| formula | space group | system | method | remark | cell volume per atom [A^3/atom] | experiment |
|---|---|---|---|---|---|---|
| YBiO2Te | I4mm | - | MACE-MPA-0 (machine-learned potential) | - | 20.2 | - |
| Ni2CoSn | F-43m | - | DFT-PBE | not the ground state | 13.1 | - |
| CsKBr2 | #164 | - | DFT-PBEsol | - | 40.6 | - |
| Ti3Hf2C2N3 | #139 | biaxial ε_∥ = +2.4%, (001) plane | optB86b-vdW | - | 11.2 | - |
| Cd6S2Se3Te | P31m | +2.4% uniaxial strain along [0001] | Stillinger-Weber (force field) | - | 28.0 | - |
| cadmium(II) oxide | #225 | P = 4 GPa | SCAN | - | 12.7 | CdO (Fm-3m) at ambient pressure: volume = 12.95 Å³/atom (diffraction) |
| MgZnO2 | #156 | biaxial ε_∥ = -3%, (10-10) plane | rigid-ion Morse (force field) | - | 8.9 | - |
| EuGe2-type calcium disilicide | #164 | - | DFT-PBEsol | - | 20.9 | volume = 22.25 Å³/atom (diffraction) |
| MgMnCo2Ag2 | #11 | uniaxially strained by -1.5% along [001] | DFT-PBEsol | - | 13.8 | - |
| KScZr2O6 | #25 | P = 3 GPa | vdW-DF2 | - | 14.8 | - |
| PdNiAuAg | #8 | - | SevenNet-l3i5 (machine-learned potential) | - | 15.7 | - |
| PrMn6Ge4Si2 | #191 | - | DFT-PBE | - | 14.6 | - |
| SnSiO4 | C2 | +1% uniaxial strain along [010] | DFT-PBE | - | 18.5 | - |
| silicon dioxide | #180 | uniaxially strained by -2.4% along [1-100] | DFT-PBEsol | - | 13.7 | unstrained SiO2 (P6222): volume = 13.23 Å³/atom (diffraction) |
| InGaAs2 | R-3m | +0.8% biaxial strain in the (0001) plane | PBE+D4 | - | 21.0 | - |
| Mo3ReS6Se2 | P3m1 | +4.5% biaxial strain in the (0001) plane | rev-vdW-DF2 | - | 19.5 | - |